With DFT (r2SCAN), we obtain for trigonal Hg$_{5}$Te$_{3}$ (No. 156) a formation energy per atom of -0.1 eV/atom.
Calculations on monoclinic ZrLa$_{2}$CaO$_{6}$ (No. 4) with DFT (r2SCAN) yield a volume of 15 Å3/atom.
With DFT (r2SCAN), we obtain for orthorhombic AuYb (No. 62) a G of 26 GPa and a Young modulus of 69 GPa.
With r2SCAN+rVV10, we obtain for tetragonal Co$_{2}$O$_{2}$(SO$_{4}$)·2H$_{2}$O (No. 82) a volume of 9 Å3/atom.
Calculations on trigonal ThK$_{2}$I$_{6}$ (No. 162) with r2SCAN+rVV10 yield a calculated density of 4.10 g/cm³, a ΔE vs. competing phases of 37 meV/atom and an atomization energy per atom of 3.38 eV/atom.
With r2SCAN+U, we obtain for orthorhombic GaFeN$_{2}$F$_{6}$ (No. 46) a volume of 13 Å3/atom.
Calculations on cubic InCu$_{4}$Sc (No. 216) with DFT (r2SCAN) yield a G of 68 GPa and a Young modulus of 173 GPa.
Calculations on C8O4Se2 (Pnnm) with r2SCAN+D4 yield a calculated density of 2.54 g/cm³ and a ΔE vs. competing phases of 592 meV/atom.
Calculations on hexagonal YLa$_{2}$Se$_{3}$Cl$_{3}$ (No. 189) with DFT (PBE) yield a calculated density of 5.37 g/cm³ and an atomization energy per atom of 4.90 eV/atom.
With DFT (r2SCAN), we obtain for tetragonal Lu$_{4}$BC$_{5}$ (No. 123) a formation energy per atom of -0.5 eV/atom.
With PBEsol+DMFT at 600 K with a fixed double counting, we obtain for tetragonal Co$_{9}$H (No. 139) (double counting: fixed, kelvin: 600) a magnetic-ion share of the DMFT DOS at the gap edge where that share is smaller (0 if gapless or if a wide band sets the gap) of 0.0 %.
Calculations on orthorhombic Co$_{2}$YB$_{6}$ (No. 71) with DFT (r2SCAN) yield a G of 151 GPa and a Young modulus of 375 GPa.
With DFT (PBE), we obtain for triclinic Lu$_{4}$S$_{3}$Cl$_{6}$ (No. 1) a volume of 30 Å3/atom.
Calculations on CsMnBrCl3 (Cmcm) with r2SCAN+U+rVV10 yield a calculated band gap of 0.0 eV.
With DFT (r2SCAN), we obtain for tetragonal Ni$_{2}$SrAsP (No. 129) a compression modulus of 75 GPa.
Calculations on triclinic LiFeO$_{5}$S (No. 2) with DFT (r2SCAN) yield a net magnetic moment μ of 0.0 Bohr magnetons per atom.
With DFT (PBE), we obtain for cubic IrPS (No. 198) a formation energy per atom of -0.8 eV/atom.
With r2SCAN+U, we obtain for rhombohedral tungsten trifluoride (WF$_{3}$) (No. 167) a formation energy per atom of -2.5 eV/atom.
Calculations on monoclinic BiAsO$_{3}$ (No. 11) with DFT (PBE) yield a formation energy per atom of -1.2 eV/atom.
Calculations on α-dipotassium ditelluride with r2SCAN+rVV10 yield a net magnetic moment μ of 0.0 Bohr magnetons per atom.
Calculations on MnFe2N (I4/mmm) with DFT (r2SCAN) yield a calculated density of 6.84 g/cm³, a ΔE vs. competing phases of 52 meV/atom, an atomization energy per atom of 4.58 eV/atom and a density of states at the Fermi level of 0.36 per eV per atom.
With DFT (r2SCAN), we obtain for rhombohedral Bi$_{6}$Ga$_{2}$Ba$_{7}$ (No. 146) a formation energy per atom of -1.0 eV/atom.
With DFT (r2SCAN), we obtain for tetragonal thallium gallium diselenide (TlGaSe$_{2}$) (No. 119) a formation energy per atom of -0.6 eV/atom.
With r2SCAN+rVV10, we obtain for rhombohedral U$_{3}$BaK$_{4}$O$_{12}$ (No. 148) a formation energy per atom of -3.0 eV/atom.
Experimentally, LiIO3 (Pna21) has a volume of 14.56 Å³/atom (diffraction). Calculations on γ-lithium iodate with DFT (r2SCAN) yield a volume of 14 Å3/atom.
Calculations on triclinic Au$_{2}$PbBr$_{4}$ (No. 2) with r2SCAN+rVV10 yield a net magnetic moment μ of 0.0 Bohr magnetons per atom.
Experiment gives TiS2 (P-3m1) a formation enthalpy of -1.4064 eV/atom (A (low-temperature solid), 298 K). Calculations on trigonal titanium disulfide (TiS$_{2}$) (No. 164) with DFT (PBE) yield a formation energy per atom of -1.3 eV/atom.
With DFT (r2SCAN), we obtain for K2S3Ti (Cmcm, #63) a calculated density of 2.31 g/cm³, a ΔE vs. competing phases of -33 meV/atom and an atomization energy per atom of 4.14 eV/atom.
With HSE06+D3, we obtain for trigonal bismuth selenide (Bi$_{2}$Se$_{3}$) (No. 164) a net magnetic moment μ of 0.0 Bohr magnetons per atom.
Calculations on tetragonal VAg$_{2}$LiO$_{4}$ (No. 82) with DFT (r2SCAN) yield a net magnetic moment μ of 0.0 Bohr magnetons per atom.
In the lab, Ge2As2Te5 (trigonal, P-3m1) shows a density of 6.3 g/cm³ (X-ray density). Calculations on Ge2As2Te5 (Cm) with r2SCAN+rVV10 yield a calculated density of 6.25 g/cm³ and an atomization energy per atom of 2.99 eV/atom.
With r2SCAN+rVV10, we obtain for triclinic V$_{3}$CsTe$_{3}$ (No. 2) a volume of 29 Å3/atom.